Calculated properties

We ran OFR2 on tetragonal LaPd4In2 (I4/mmm) and found that its N(E) within ~0.2 eV of E_F is 0.465 states/eV per atom.

When a nanosheet of orthorhombic GaSF (Pnnm) (N = 4 layers) is calculated with PBEsol+D3, the E_vac − E_VBM is 8.44 eV.

We ran MS0 on the point defect Lu_Ba (9-fold site) in trigonal Ba5V5O14 (P-3m1) (1 out of 5) (remark: doubtful: it includes the strain energy of another functional's geometry) and found that its energy of substitution is 1.57 eV.

When cubic FrAt (Pm-3m) is calculated with PET-MAD-S 1.6 (machine-learned potential), the bulk modulus K is 6 GPa.

We ran DFT-PBEsol on rhombohedral HfNiSi(10-11) surface (R-3m) (10.5 Å thin film) and found that its WF is 4.10 eV.

When a neutral Ti vacancy (site 2 of 2) in Ti4VCrN6 (C2/m) (24-atom cell, from the pure elements) is calculated with DFT-PBEsol (remark: doubtful), the defect formation enthalpy ΔH_f is 3.48 eV.

We ran DFT (LDA) on tetragonal ScPtAg (P4/nmm) (remark: doubtful: it includes the strain energy of another functional's geometry) and found that its formation energy is -0.71 eV per atom.

When the neutral point defect V_Rh in tetragonal LaRuRhAs2 (I-4m2) (relative to the pure elements, supercell of 25 atoms) is calculated with DFT-HSE06 (remark: doubtful: it includes the strain energy of another functional's geometry), the defect formation enthalpy ΔH_f is 1.48 eV.

When the (100) surface of CoPtPdNi (I-4m2) (5.6 Å film) is calculated with DFT-HSE06 (remark: doubtful), the spin polarization P close to the Fermi level is -30.39 %.

When tetragonal Ti5In2Bi (I4/mmm) is calculated with PET-OMat-S (machine-learned potential), the C44 is 73.79 GPa, the isotropic Poisson ratio (VRH) is 0.317, the longitudinal sound velocity v_l (polycrystalline) is 4.562 km s⁻¹, the polycrystalline shear wave velocity is 2.363 km s⁻¹ and the θ_D from the mean sound velocity is 294.7 K.

We ran DFT-PBEsol on cubic UB12 (Fm-3m) and found that its cell volume per atom is 7.8 Å³ per atom. Experiment gives it a volume of 8.01 Å³/atom (diffraction).

We ran DFT-r2SCAN on Ru2PtAl3 (Cmmm) and found that its formation energy is -0.95 eV per atom.

We ran SevenNet-0 (machine-learned potential) on the point defect B_C in hexagonal Ta3ZnC2 (P63/mmc) (1 out of 16) and found that its energy of substitution is 0.09 eV.

When the point defect Mo_Ta (next to 12 Co and 4 Ta) in tetragonal ordered Ta0.75Nb0.25Co2 (P-4m2) (1 out of 6) is calculated with MS-B86bl (remark: doubtful: it includes the strain energy of another functional's geometry), the energy of substitution is 0.54 eV.

When HfTi4W (Cmmm) is calculated with DFT-PBEsol, the N(E) within ~0.4 eV of E_F is 1.437 states/eV per atom and the mixing energy relative to Ti5W and Hf5W in the Cmmm structure is 6.254 meV per atom.

We ran DFT-r2SCAN on the point defect Ba_Cs (site 2 of 2) in monoclinic Cs2GeSe4 (C2/m) (1 out of 12) and found that its energy of substitution is -0.54 eV.

When F substituting for O in Sr2OBr2 (Ibam) (1 in 6) is calculated with DFT-r2SCAN, the theoretical largest eigenvalue gap in the neighborhood of the Fermi level is 3.895 eV and the theoretical HOMO-LUMO energy gap ΔE_HL is 0.000 eV.

We ran MACE-MPA-0 (machine-learned potential) on Ta3NbN4O4 (Cm) and found that its polycrystalline shear wave velocity is 2.918 km s⁻¹ and its θ_D from the mean sound velocity is 406.3 K.

When rhombohedral Sc3ZnN (R-3c) is calculated with DFT-PBEsol, the minimum optical phonon frequency ω_min at the Γ point (imaginary modes negative) is 40.58 cm⁻¹.

We ran DFT-PBEsol on orthorhombic NbCoP (Pnma) and found that its formation energy is -1.02 eV per atom.

When the point defect Al_Zn in monoclinic Zn2SiO5 (Cm) (1 out of 8) is calculated with DFT-HSE06, the energy of substitution is -3.72 eV.

When tetragonal TaW7 (P4/mmm) is calculated with DFT-r2SCAN, the lattice parameter a is 4.500 Å and the lattice parameter c is 6.366 Å.

We ran DFT-r2SCAN on the point defect Sr_La in tetragonal LaIn2Sn (P4/mmm) (1 out of 8) and found that its energy of substitution is 0.86 eV.

We ran r2SCAN+D3(BJ)-ATM on the point defect Ru_Ta in beta-Li3TaO4 (C2/c) (1 out of 4) (remark: doubtful: differences from other cells or methods may come from unequal k-meshes, smearings or other settings) and found that its max. atomic spin moment m_s is 1.675 μ_B.